Compound  Space group  System  Functional  Remark  Result  experiment
ZnNb₂Hf₂  I4/mmm  (110) surface plane, 9.4 Å thick  vdW-DF-C09  doubtful: it includes the strain energy of another functional's geometry  E_surf 2.4 J m-2  -
Ni₅Ti₃  P4/mmm  (110) surface plane, 6.5 Å thick  DFT-HSE06  -  work function φ 4.1 eV  -
TaNa₂RbSe₄  I4̄2m  (100) surface plane, 3.8 Å thick  DFT-PBEsol  -  E_surf 0.2 J m-2  -
PbZnTe2  R3m  sheet, 3 layers  sX-LDA  -  calculated lowest direct bandgap 1.261 eV  -
α-vanadium pentoxide  -  (100) surface plane, 7.1 Å thick  HISS  -  calculated lowest direct bandgap 4.289 eV  bulk V2O5 (Pmmn): smallest direct gap = 2.3 eV (powder, diffuse reflectance)
Al₂Cu₂PtRhTi₂  P4̄m2  neutral antisite Al on the Cu sublattice (AlCu) (site 2 of 2), 32-site supercell, all Δμ = 0 relative to the elemental phases  DFT-PBEsol  -  ΔEf -0.2 eV  -
PbPdF₆  R3̄m  (112̄0) surface plane, 7.3 Å thick  DFT-PBEsol  -  IP 8.3 eV  -
IrYGe  Pnma  neutral Ge vacancy defect (VGe), supercell of 24 atoms  HSEsol  -  density of states N(E) averaged over approximately EF ± 0.4 eV 0.355 states/eV per atom  -